DFT results

According to MACE-MPA-0 (machine-learned potential), LaZrNi4Ga2 [P-6m2] (remark: without LO-TO splitting) has a top zone-centre optical mode of 226 cm-1.

According to DFT (r2SCAN), Mg2PtCu [Fm-3m] has a calculated band-gap energy of 0.0 eV.

According to DFT (r2SCAN), ordered Sc2Se2.5S0.5 [Fdd2] (remark: doubtful) has an electron effective mass m* of 0.45 m0.

According to DFT (r2SCAN), PtNiTe4 [P2/m] has a calculated band-gap energy of 0.0 eV.

At the GAM level, YCu2Ag2Zn2 [Imm2] shows a cell volume per atom of 18 Å³ per atom.

According to SevenNet-l3i5 (machine-learned potential), Y2TiNiCu2Al3 [Amm2] has a bulk modulus B0 of 92 GPa.

According to rMS-RPBEl, PtAu5 [Cmmm] (-2.4% biaxial strain in the (100) plane) has a calculated band-gap energy of 0.0 eV.

At the TPSS level, Mg2YSi2 [I4/mmm] shows a calculated band-gap energy of 0.0 eV.

According to r2SCAN+SOC, SrCaPt2Cd [Imm2] has a cell volume per atom of 24 Å³ per atom.

According to DFT (PBEsol), Hg4Zn2S3Se3 [P3m1] (-1.5% isotropic strain within the (0001) plane) has a lowest optical phonon frequency at Γ (imaginary shown as negative) of 16.51 cm-1.

At the GFN1-xTB (tight binding) level, Si2Ge3C [Imm2] shows a bulk modulus B0 of 90 GPa.

At the HSE06+BSE level, ZrSi2O6 [P-31m] shows a lowest direct exciton binding energy of 0.779 eV, an optical gap (lowest bright exciton) of 5.181 eV and a n_BSE(589 nm) of 2.029.

According to DFT (PBEsol), La2Cu [P-3m1] has a transverse acoustic velocity vT in polycrystalline form of 1.360 km s⁻¹ and an elastic-constant Debye temperature TD of 149.4 K.

At the BEEF-vdW level, CoAl2 [Cmcm] shows a cell volume per atom of 13 Å³ per atom.

At the DFT (LDA) level, YVS4 [I41/amd] shows a heat of formation of -1.4 eV per atom.

Measurements on ZnGa2Se4 (defect stannite, I-42m) find a bulk modulus of 47 GPa (powder, 300 K, high-pressure X-ray diffraction). According to DFT (PBEsol), defect chalcopyrite ZnGa2Se4 [I-4] has a bulk modulus B0 of 43 GPa.

At the DFT (r2SCAN) level, CoPtCu2 [C2/m] shows a unit-cell parameter a of 4.548 angstrom, a unit cell dimension b of 2.626 angstrom, a unit-cell parameter c of 8.611 angstrom, a crystal density of 12.50 g/cm^3, a mean nearest-neighbour distance of 2.553 angstrom and an average distance from Co to its 12 nearest neighbors of 2.577 angstrom.

According to DFT (PBEsol), TiAu5 [Cmmm] (at a pressure of 10 GPa) has a density of electronic states g(E) within roughly 0.2 eV on either side of the Fermi level of 0.727 states/eV per atom, a spin polarisation near the Fermi level of 25.16 % and a maximum local spin moment of 0.419 μB.

According to WC, VRuFe4 [F-43m] (remark: doubtful) has a total magnetic moment per atom of 1.2 Bohr magnetons per atom.

At the OFR2 level, LuIrSi3 [I4mm] shows a density of electronic states g(E) within roughly 0.2 eV on either side of the Fermi level of 0.254 states/eV per atom.

According to PET-OMAD-S (machine-learned potential), ordered Si0.5Ge0.25Sn0.25 [Cm] (under uniaxial strain of -1.5% in the [010] direction, other dimensions fixed) has an energy relative to the unstrained structure of 1.947 meV per atom and a longitudinal stress in uniaxial tension (+) or compression (−) of -1.681 GPa.

According to PBEsol+DMFT, TiMnTe4 [P-3m1] (at a pressure of 2 GPa) has a long-time d-shell moment in the paramagnet (maximum over sites) of 2.986 μB and a max. instantaneous d moment of 3.239 μB.

At the AM05 level, Mg2ZrO4 [Imma] shows an electron effective mass m* of 1.15 m0.

According to r2SCAN+rVV10, HfTi2Cu2NiAl3 [Amm2] has a heat of formation of -0.5 eV per atom.